First-principles data

HSE06 predicts that BaCdOSe in Pm has a calculated band-gap energy of 1.20 eV. PBEsol gives InAlPAs in Pmn21 a wavenumber of the lowest-lying optical phonon at the Brillouin zone centre (negative if imaginary) of 36.84 1/cm. PBEsol predicts that Hf3ZrO8 in P-4m2 (biaxial ε_∥ = +1%, (100) plane) has an elastic strain energy of 1.825 meV per atom and an average in-plane stress (tensile positive) of 2.883 GPa. SevenNet-0 (machine-learned potential) gives TiCoSi in P-62m (biaxial ε_∥ = +1%, (0001) plane) a volume per atom of 13.1 Å³ per atom. PBEsol gives Mg2TiSiO6 in R3 a lattice parameter along the a axis of 4.959 Å, a c of 13.09 Å, a ρ of 3.943 g/cc, a ⟨d_NN⟩ of 1.857 Å, a shortest Si–X distance (X in the first shell) of 1.751 Å and a maximum distance from Si to its first-shell neighbors of 1.877 Å. Measurements on K2Te (Fm-3m) at ambient pressure find a volume of 45.15 Å³/atom (diffraction). r2SCAN gives antifluorite K2Te (at p = 2 GPa) a volume per atom of 41.0 Å³ per atom. LDA predicts that K4CuCrS4 in I222 (biaxial ε_∥ = -1%, (001) plane) has a magnetic moment per atom of 0.30 μ_B/atom. PET-OMat-S (machine-learned potential) gives B1 AlP a total energy per atom referenced to the zinc-blende (B3) structure of 284.3 meV per atom. r2SCAN gives GaTaC2 in P63mc an effective mass of electrons of 0.57 m_0. LDA predicts that Cd2SeTe in R-3m (keeping the Sn2SeTe lattice) has a wavenumber of the lowest-lying optical phonon at the Brillouin zone centre (negative if imaginary) of -64.08 1/cm. TPSS gives AuAgSn in R3m (remark: doubtful) an average v_F of 9.275 10⁵ m/s. PBEsol predicts that Ga4AlP5 in I-4 has a formation enthalpy of -0.44 eV per atom. PBE predicts that ScGaMgO4 in R3m (remark: doubtful) has a hole effective mass (harmonic mean over directions) of 1.508 m_0. When unstrained NiAl (Pm-3m) is measured, the volume is 11.96 Å³/atom (diffraction). PBE predicts that B2 NiAl in Pm-3m (biaxial ε_∥ = +0.5%, (001) plane) has a volume per atom of 12.1 Å³ per atom. PBE gives Ga2AlAs3 in P3m1 (-1.6% biaxial strain in the (10-10) plane) (remark: without LO-TO splitting) a top zone-centre optical mode of 366 1/cm. PBEsol gives MgCdZnSe3 in P3m1 (remark: doubtful: it includes the strain energy of another functional's geometry) a formation enthalpy of -0.78 eV per atom.